Within r2SCAN+rVV10, ordered HfS0.5SeTe0.5 [P3m1] (+0.75% [11-20] uniaxial strain) is found to have a computed VBM–CBM gap of 0.0 eV.
Within DFT (PBEsol), Ti2TaAu [Ama2] is found to have a computed VBM–CBM gap of 0.0 eV.
Sb4AlP4As [I-4m2] (in the In4AlP4As lattice) was studied in HSE06 hybrid DFT (remark: without LO-TO splitting), where its highest-frequency Γ mode without LO–TO splitting equals 495 cm⁻¹.
ordered Cd0.25Zn0.25Hg0.5S0.25Te0.75 [Amm2] ((001) plane strained biaxially by -2.4%) was studied in r2SCAN meta-GGA, where its longest Te–X distance (X = first-shell neighbor) equals 2.837 Å and its εzz (z normal to the (001) plane) equals 3.157 %.
ZnV2O6 [Amm2] was studied in HSE06 hybrid DFT, where its computed direct band gap equals 3.426 eV. Experimentally, ZnV2O6 (C2/m) has a smallest direct gap of 2.6 eV (powder, diffuse reflectance).
Pb3SnS4 [R-3m] (at 8 GPa) was studied in DFT-LDA (remark: without LO-TO splitting), where its highest-frequency Γ mode without LO–TO splitting equals 265 cm⁻¹.
Al4Pb [I4/m] was studied in HSE06 hybrid DFT, where its lowest zone-center optical phonon frequency (negative if imaginary) equals 90.26 cm⁻¹.
Within optB86b-vdW, Hf2NbCN [R3m] (remark: doubtful: it includes the strain energy of another functional's geometry) is found to have an enthalpy of formation of -1.1 eV per atom.
Within r2SCAN+D3(BJ)-ATM, ordered Mg0.25Hg0.5Zn0.25Te [R3m] is found to have an enthalpy of formation of -0.5 eV per atom.
Within r2SCAN meta-GGA, CsLiMgS2 [C2/m] is found to have a conduction-band effective mass of 0.38 m_0.
TiMnRhSi [F-43m] was studied in PBEsol+SOC, where its mh* (harmonic average over directions) equals 0.324 m_0.
Cr2Fe [Cmcm] was studied in r2SCAN+SOC, where its magnetic moment equals 0.7 Bohr magnetons per atom.